Calculated properties

HSE06 predicts that Sr2ZnPBi (P21/m) has a calculated VBM–CBM gap of 0.82 eV.
PBEsol predicts that Sr2Zn3Ga4Pb (P-4m2) (+1.6% uniaxial strain along [110]) has a calculated VBM–CBM gap of 0.00 eV.
HSE06+D3 gives C4H12Si (Pnma) (at 8 GPa) a calculated VBM–CBM gap of 7.89 eV.
DD-r2SCANH predicts that Li7TaO6 (lithium tantalum oxide) (R3) has a calculated VBM–CBM gap of 7.58 eV.
HSE06 gives barium disilicide (BaSi2) (P4332) a calculated VBM–CBM gap of 0.38 eV. Experiment gives BaSi2 (Pnma) a band gap of 1.3 eV.
HSE06@PBE predicts that Hf3Si3N8 (C2) (+1% biaxial strain in the (001) plane) has a calculated VBM–CBM gap of 3.14 eV.
PBEsol+D4 gives CmS2 (P21/m) (+1.6% uniaxial strain along [001]) a calculated VBM–CBM gap of 0.00 eV.
PBEsol+DMFT gives Fe4CoPt3B4 (iron cobalt platinum boride) (Amm2) a calculated VBM–CBM gap of 0.00 eV.
GW (G0W0 from PBE) predicts that Ca2AgCuS2F2 (P-4m2) has a calculated VBM–CBM gap of 2.18 eV.
HSE06 predicts that Cd2Mg4S5Se (P3m1) (+3% shear strain between [11-20] and [0001]) has a calculated VBM–CBM gap of 2.28 eV.
PBEsol+D3(BJ) predicts that C16H10ZnN4O2 (P-1) (at 3 GPa) has a calculated VBM–CBM gap of 2.26 eV.
r2SCAN predicts that W6Cu7 intermetallic (R-3m) (+3% [1-100] uniaxial strain) has a calculated VBM–CBM gap of 0.00 eV.
LDA predicts that ordered Ba0.5Sr0.5HfO3 (P4/mmm) has a calculated VBM–CBM gap of 3.54 eV.
PBEsol gives ordered W0.375Mo0.625 (Imm2) (using the Nb3Mo5 cell parameters) a calculated VBM–CBM gap of 0.00 eV.
r2SCAN predicts that Cs2AgRhCl6 (cesium silver rhodium chloride) (Fm-3m) (using the Rb2AgRhCl6 cell parameters) has a calculated VBM–CBM gap of 1.01 eV.
SOGGA gives Mg2SiSe4 (P-3m1) a calculated VBM–CBM gap of 1.21 eV.
HSE06+D3(BJ) predicts that SnPt2S2Se4 (P3m1) (-0.75% [0001] uniaxial strain) has a calculated VBM–CBM gap of 0.00 eV.
GW (G0W0 from r2SCAN) predicts that ordered Li4Sn0.5Ge0.5O4 (Amm2) ([010], [001] shear strain component = +3%) has a calculated VBM–CBM gap of 5.99 eV.
HSE06 gives zinc-blende indium antimonide (F-43m) a calculated VBM–CBM gap of 0.31 eV. Experimentally, it has a band gap of 0.17 eV (zinc blende, 300 K, FTIR transmittance).
HSE06 gives Li2MgSnS4 (lithium magnesium tin sulfide) (I-4) (using the Li2MgGeS4 cell parameters) a calculated VBM–CBM gap of 3.78 eV.
HSE06 predicts that NbV2Si (niobium vanadium silicide) (Ama2) ((100) in-plane biaxial strain of -0.5%) has a calculated VBM–CBM gap of 0.00 eV.
HSE06+D3 predicts that C8H10 (Pbca) ((100) in-plane biaxial strain of -3%) has a calculated VBM–CBM gap of 7.00 eV.
r2SCAN gives barium cuprate (BaCuO2) (P4/nmm) a calculated VBM–CBM gap of 0.00 eV.
BEEF-vdW gives MnNi5Pd2 intermetallic (I4/mmm) (using the MnNi5Cu2 cell parameters) a calculated VBM–CBM gap of 0.00 eV.
PBEsol predicts that SrAg2GeS2Se2 (P1) (P1 configuration, 50% heteroatomic pairs) (remark: doubtful: the gap is so narrow that the bands may be crossed or inverted) has a calculated VBM–CBM gap of 0.07 eV.
PBEsol predicts that FePtPd3Ir3 intermetallic (Pmm2) (++− spin pattern) has a calculated VBM–CBM gap of 0.00 eV.
HSE06 predicts that MgCuSTe (P4/mmm) (at 4.5 GPa) has a calculated VBM–CBM gap of 0.00 eV.
evGW0@r2SCAN predicts that ordered Ba0.25Sr0.75O2 (Pmm2) ([001], [100] shear strain component = +1.12%) has a calculated VBM–CBM gap of 5.38 eV.
r2SCAN gives Cu2HgPbS2Te2 (Fmm2) (using the Cu2HgGeS2Te2 cell parameters) a calculated VBM–CBM gap of 0.00 eV.
B1WC predicts that ordered In0.5Al0.5Te (Cm) has a calculated VBM–CBM gap of 1.24 eV.
DD-RSH-CAM gives C34H26 (P-1) (at 0.5 GPa) a calculated VBM–CBM gap of 3.07 eV.
r2SCAN predicts that C18H16N2O4 (P-1) (-2% biaxial strain in the (100) plane) has a calculated VBM–CBM gap of 2.82 eV.